DFT results

## W [Pm-3n], -1.2% biaxial strain in the (110) plane
hybrid DFT (HSE06) results
atomic volume: 15.8 Å³/atom
experiment: unstrained W (Pm-3n): volume = 16.42 Å³/atom (diffraction)

## Ba2CaRuSe6 (barium calcium ruthenium selenide) [I4/m]
DFT (r2SCAN) results
remark: without LO-TO splitting
maximum zone-center phonon frequency (no LO-TO splitting): 252 cm^-1

## Al3P2As [P3m1], +1.5% uniaxial strain along [1-100]
GFN1-xTB (tight binding) results
atomic volume: 21.6 Å³/atom

## ordered Cs0.5K0.5RbTe [P-3m1]
DD-RSH-CAM results
calculated E_gap: 2.99 eV

## CsSn4Bi3 intermetallic [P4/mmm]
DFT-LDA results
density of states within about 0.2 eV of the Fermi energy: 0.448 states/eV per atom

## Ca3ZnO (calcium zinc oxide) [Pm-3m]
SevenNet-0 (machine-learned potential) results
lowest optical phonon frequency at Γ (imaginary shown as negative): 60.98 cm^-1

## Ru2CuAl intermetallic [P4mm]
MS-B86bl results
calculated E_gap: 0.00 eV

## ordered Mg0.8Zn0.2S0.4Te0.6 [Imm2]
DFT (PBEsol) results
CBM effective mass: 0.19 m_0

## WMo3N4 [P3m1]
PET-OMat-S (machine-learned potential) results
elastic constant C44: 42.00 GPa
ν (Hill average): 0.398
vL (polycrystal): 6.113 km/s
vt (polycrystal): 2.518 km/s
Debye temperature (elastic): 372.4 K

## silicon diselenide [Pa-3]
PET-OMat-S (machine-learned potential) results
remark: doubtful: it includes the strain energy of another functional's geometry
ΔE (vs. I-42d phase): 445.0 meV atom⁻¹

## barium metaniobate [C2/m], ε_[001] = -0.8%, uniaxial
DFT (r2SCAN) results
remark: without LO-TO splitting
maximum zone-center phonon frequency (no LO-TO splitting): 852 cm^-1

## TaVGa2 intermetallic [Amm2], biaxially strained by +0.8% in the (001) plane
rev-vdW-DF2 results
density of states within about 0.2 eV of the Fermi energy: 0.360 states/eV per atom
mean magnitude of the group velocity on the Fermi surface: 3.308 10⁵ m/s

## YAgSn2S4 (yttrium silver tin sulfide) [P2/m], ε_[001] = -1%, uniaxial
PET-OMat-S (machine-learned potential) results
strain energy per atom: 0.464 meV atom⁻¹
applied uniaxial stress (σ > 0 for tension): -0.570 GPa

## TiSiC2 [P3m1]
N12 results
elastic constant C13: 144.5 GPa
elastic constant C33: 190.5 GPa
elastic constant C44: 69.93 GPa
ν (Hill average): 0.317
vL (polycrystal): 8.825 km/s
vt (polycrystal): 4.570 km/s

## NaCuC2 (sodium copper carbide) [P4/mmm]
LDA+SOC results
lowest optical phonon frequency at Γ (imaginary shown as negative): 95.16 cm^-1

## Sr2AlNbO6 [Fm-3m], +0.8% uniaxial strain along [110]
DFT (r2SCAN) results
lowest optical phonon frequency at Γ (imaginary shown as negative): 33.11 cm^-1
mean clamped-ion dielectric constant: 4.237
static refractive index n(0) averaged over directions: 2.058

## NaCdIrH6 (sodium cadmium iridium hydride) [F-43m]
RPA@r2SCAN results
ΔHf: -0.18 eV atom⁻¹

## FeCo2AlC (iron cobalt aluminum carbide) [P4/mmm], +2% equibiaxial strain in (100), other strain components zero
hybrid DFT (HSE06) results
calculated E_gap: 0.00 eV

## SrMg2H6 (strontium magnesium hydride) [P-31m], biaxially strained by -2.25% in the (11-20) plane
DFT (r2SCAN) results
remark: without LO-TO splitting
maximum zone-center phonon frequency (no LO-TO splitting): 1383 cm^-1

## ordered Cd0.5Hg0.25Zn0.25Se [P3m1]
BLYP results
remark: doubtful: the gap is so narrow that the bands may be crossed or inverted
calculated E_gap: 0.03 eV

## wurtzite ZnS [P63mc], +1.5% uniaxial strain along [1-100]
DFT (PBEsol) results
strain energy per atom: 1.151 meV atom⁻¹
applied uniaxial stress (σ > 0 for tension): 1.406 GPa

## cubic perovskite strontium metasilicate, ε_[110] = -1.5%, uniaxial
LC-ωPBE results
calculated minimum vertical band gap: 11.33 eV

## InCd2KSe2S2 [Fmm2]
r2SCAN+D3(BJ) results
CBM effective mass: 0.17 m_0

## Mg4Pt2GaGe [P-6m2]
r2SCAN-L results
remark: doubtful: it includes the strain energy of another functional's geometry
ΔHf: -0.60 eV atom⁻¹